At the HSE06 hybrid DFT level, CaPt6B2 (P6/mmm) (at 1.5 GPa) shows a DOS near E_F (about ±0.2 eV) of 0.239 states/eV per atom. According to r2SCAN meta-GGA, Sr2PtGe (R3m) (remark: doubtful) has an avg. Fermi velocity v_F of 3.546 10⁵ m/s. At the r2SCAN meta-GGA level, Co5Ga4Al (P4/mmm) (+0.75% uniaxial strain parallel to [110]) shows an elastic strain energy of 0.582 meV atom⁻¹ and a uniaxial stress (tension positive) of 2.033 GPa. According to WC, BaLaMn2S5 (P4/mmm) has a calculated band gap of 0.00 eV. According to DFT (PBEsol), NbCo3NiAg (Cm) (Cm order with 33% unlike pairs) has a DOS near E_F (about ±0.4 eV) of 1.176 states/eV per atom, a spin polarisation in the vicinity of the Fermi level of -37.73 %, a highest spin magnetic moment among all atomic sites of 0.825 μB and an energy difference ΔE with respect to the R3m ordered configuration of 0.831 meV atom⁻¹. At the DFT (PBEsol) level, Rb2CoF4 (I4/mmm) (ferromagnetic (001) planes stacked antiferromagnetically) shows a magnetic moment per atom of 0.00 μB/atom. At the revTPSS level, Mo4SSe3Te4 (Cm) shows an effective mass of electrons of 0.62 m0. According to HSE06 hybrid DFT, CdZn7O8 (P3m1) has a volume per atom of 12.5 Å3/atom. At the DFT (PBEsol) level, GeSe2 (P41212) (sheared by +1.5% between the [100] and [001] axes) shows an effective mass of electrons of 0.56 m0. At the HSE06+D3(BJ) level, SbPOCl8 (Pnma) (0.5 GPa) shows a calculated band gap of 3.37 eV. According to r2SCAN meta-GGA, La3CuO6 (P2/m) has a volume per atom of 14.8 Å3/atom. According to rVV10, HfFeAl5 (P4/mmm) (under biaxial strain of -2.4% in the (110) plane) has a calculated band gap of 0.00 eV. At the rVV10 level, Na2OsCl6 (R-3) (under biaxial strain of -1% in the (0001) plane) shows a volume per atom of 23.2 Å3/atom. At the r2SCAN meta-GGA level, GaInAl2N4 (C2/m) shows a mean distance d_avg of the 6 nearest atoms from the Ga site of 2.155 angstrom. At the MACE-MPA-0 (machine-learned potential) level, Fe6AlSnC2 (Fm-3m) shows an enthalpy of formation of -0.06 eV atom⁻¹. At the DFT (PBEsol) level, La4RhLi3 (Pmm2) shows a volume per atom of 27.1 Å3/atom. At the MACE-MPA-0 (machine-learned potential) level, CaMg3La2Ni4 (C222) shows an enthalpy of formation of -0.19 eV atom⁻¹. At the rev-vdW-DF2 level, 4H-GaSe (sheared by +1.2% between the [11-20] and [0001] axes) shows a calculated band gap of 0.68 eV. When GaSe (P63mc) is measured, the band gap is 2.3 eV (film, 3 layers, 77 K, scanning tunnelling spectroscopy). At the DFT (PBEsol) level, Rb2MnCl6 (Fm-3m) (noncollinear tetrahedral spin configuration) shows a highest spin magnetic moment among all atomic sites of 2.841 μB and a ΔE vs. the calculation with initially parallel spins of -5.255 meV per Mn atom. At the r²SCAN+D3(BJ) level, WTaS4 (P-6m2) shows an elastic stiffness constant C33 of 58.48 GPa, an elastic stiffness constant C44 of 12.50 GPa and a VRH Poisson's ratio of 0.247. At the DFT (PBEsol) level, NaTlHg2Sb2 (P-3m1) shows a Hill shear modulus of 12.13 GPa, a Young's modulus (Voigt–Reuss–Hill average) of 31.55 GPa, an elastic stiffness constant C11 of 77.51 GPa, an elastic stiffness constant C12 of 45.41 GPa, an elastic stiffness constant C13 of 17.02 GPa and an elastic stiffness constant C33 of 16.15 GPa. According to DFT (PBEsol), Mo2ZnO4 (Fd-3m) (-1.5% uniaxial strain parallel to [110]) has a volume per atom of 10.8 Å3/atom. At the PET-OMat-S (machine-learned potential) level, CrCo7 (P4/mmm) shows a K_0 of 166 GPa. According to SevenNet-0 (machine-learned potential), CsRb2IrO4 (I-4m2) has a Hill shear modulus of 11.03 GPa, a Young's modulus (Voigt–Reuss–Hill average) of 28.95 GPa, an elastic stiffness constant C11 of 55.30 GPa, an elastic stiffness constant C12 of 28.78 GPa, an elastic stiffness constant C13 of 13.63 GPa and an elastic stiffness constant C33 of 28.78 GPa.